Task: estimate the DFT (r2SCAN) result for B3Ca2LiMg2N6 (space group Fmmm, no. 69).
Answer: static dielectric constant 16.6

Q: What does DFT (PBE) give for magnesium telluride (space group F-43m, no. 216)?
A: The static dielectric constant is 8.0.
When MgTe (β, wurtzite, P63mc) is measured, the static permittivity is 6.1.

Task: estimate the DFT (PBEsol) result for F3H6La2Y (space group R-3m, no. 166).
Answer: static dielectric constant 14.2

Task: estimate the DFT (PBEsol) result for ordered LiTa0.5Nb0.5O3 (space group R3, no. 146).
Answer: static dielectric constant 20.6

Task: estimate the DFT (PBE) result for tetragonal perovskite lead titanate.
Answer: static dielectric constant 33.2
In the lab, it shows a static permittivity of 190 (298 K).

Task: estimate the DFT (PBE) result for CaBe2As2 (space group C2/m) (remark: doubtful).
Answer: static dielectric constant 16.2

Task: estimate the DFT (PBEsol) result for scheelite-type lead molybdate.
Answer: static dielectric constant 25.8
When PbMoO4 (I41/a) is measured, the static permittivity is 40 (wulfenite, along c, mineral, radio to microwave frequency).

Task: estimate the DFT (PBE) result for YGaAlN3 (space group Cm).
Answer: static dielectric constant 13.6

Task: estimate the r²SCAN+D3(BJ) result for SiS2-type beryllium iodide.
Answer: static dielectric constant 4.6

Task: estimate the DFT (PBEsol) result for CaZnC2O6 (space group R-3).
Answer: static dielectric constant 9.6

Q: What does DFT (r2SCAN) give for actinium oxybromide (space group P4/nmm, no. 129)?
A: The static dielectric constant is 13.1.

Task: estimate the DFT (PBEsol) result for cubic perovskite cesium cadmium chloride.
Answer: static dielectric constant 11.9

Task: estimate the DFT (r2SCAN) result for zinc-blende BeSe (space group F-43m).
Answer: static dielectric constant 7.5

Task: estimate the DFT (PBEsol) result for GaBP2 (space group P3m1) (remark: doubtful).
Answer: static dielectric constant 11.2

Task: estimate the DFT (PBEsol) result for ordered Ga0.5AlIn0.5O3 (space group R3, no. 146).
Answer: static dielectric constant 13.0

Task: estimate the PBE+D3(BJ) result for MoSeTe (space group R3m, no. 160).
Answer: static dielectric constant 17.9

Q: What does DFT (PBE) give for ordered Hf0.5Ti0.5SiO4 (space group I-4m2, no. 119)?
A: The static dielectric constant is 18.7.

Q: What does DFT (PBEsol) give for ordered K0.25Rb0.75H (space group Pm-3m, no. 221)?
A: The static dielectric constant is 9.0.

Q: What does DFT (PBE) give for potassium chloride (space group Pm-3m, no. 221)?
A: The static dielectric constant is 9.6.
When KCl (NaCl type, Fm-3m) is measured, the static permittivity is 4.84.

Task: estimate the DFT (PBEsol) result for AsLiMg (space group F-43m, no. 216) (remark: doubtful).
Answer: static dielectric constant 12.4

Q: What does r²SCAN+D3(BJ)-ATM give for lithium hydride (space group Fm-3m, no. 225)?
A: The static dielectric constant is 12.8.
In the lab, it shows a static permittivity of 13.2 (298 K, 6Li isotope).

Q: What does DFT (PBEsol) give for PbFCl-type BaFI?
A: The static dielectric constant is 9.7.
When BaFI (P4/nmm) is measured, the static permittivity is 8.8.

Q: What does DFT-LDA give for ScLa2AlO6 (space group R-3)?
A: The static dielectric constant is 31.2.

Task: estimate the DFT (r2SCAN) result for Na4SeSO8 (space group F222).
Answer: static dielectric constant 5.7

Task: estimate the DFT (PBEsol) result for ordered CdSe0.5S0.5 (space group P-4m2, no. 115) (remark: doubtful).
Answer: static dielectric constant 11.7

Q: What does DFT (PBEsol) give for ordered Hf0.25Zr0.25Ti0.5O2 (space group Pm, no. 6)?
A: The static dielectric constant is 10.8.

Task: estimate the DFT (PBEsol) result for ordered KBr0.25Cl0.75 (space group Pm-3m, no. 221).
Answer: static dielectric constant 5.5

Task: estimate the DFT (PBE) result for cubic hafnium oxide.
Answer: static dielectric constant 38.8
Experimentally, HfO2 (Fm-3m) has a static permittivity of 22 (single crystal, 298 K, stabilized with 15% yttria).

Task: estimate the DFT (PBEsol) result for cesium hexafluorotitanate (space group P-3m1, no. 164).
Answer: static dielectric constant 8.1

Task: estimate the DFT (PBEsol) result for ordered Zr0.75Ti0.25O2 (space group I-42m, no. 121).
Answer: static dielectric constant 42.8

Q: What does DFT (PBEsol) give for Br4Cl2LaSc (space group Pm, no. 6)?
A: The static dielectric constant is 9.5.

Task: estimate the DFT (PBEsol) result for titanium orthosilicate (space group Cmmm, no. 65) (remark: doubtful).
Answer: static dielectric constant 103.2
Experimentally, Ti0.5Si0.5O2 (alloy) has a static permittivity of 23 (sol-gel film calcined at 600 C, 0.5 kHz to 13 MHz, approximate).